First-principles data

compound; space group; method; result; measured
Cl₆RbRu; R3̄, No. 148; r²SCAN+rVV10; cell volume per atom 25.5 Å³/atom; -
CuKTe₂Zn; I4̄m2, No. 119; HSE06, on r²SCAN's cells; pressure coefficient of the HSE06 band gap 104.3 meV per GPa; -
K5Ag3F12; P-1; DFT (r2SCAN); E_f -2.19 eV/atom; -
K₂RuSe₂; Immm, No. 71; DFT (r2SCAN); magnetic moment 0.00 μB/atom; -
Tl2HfSnSe4; C2/c; r²SCAN+rVV10; cell volume per atom 27.4 Å³/atom; -
monoclinic NaS₂Sb; C2/c, No. 15; hybrid DFT (HSE06); calculated electronic band gap 1.20 eV; band gap = 1.73 eV (monoclinic, powder, 300 K, UV-Vis diffuse reflectance)
CsLuZnO3; Cmcm; r²SCAN+rVV10; "crystal density 7.53 g/cm^3; energy relative to the most stable decomposition products 83 meV/atom; cohesive energy of the solid 5.05 eV/atom"; -
Cl₃F₄InSc₂; Immm, No. 71; r²SCAN+rVV10; bulk modulus K 32 GPa; -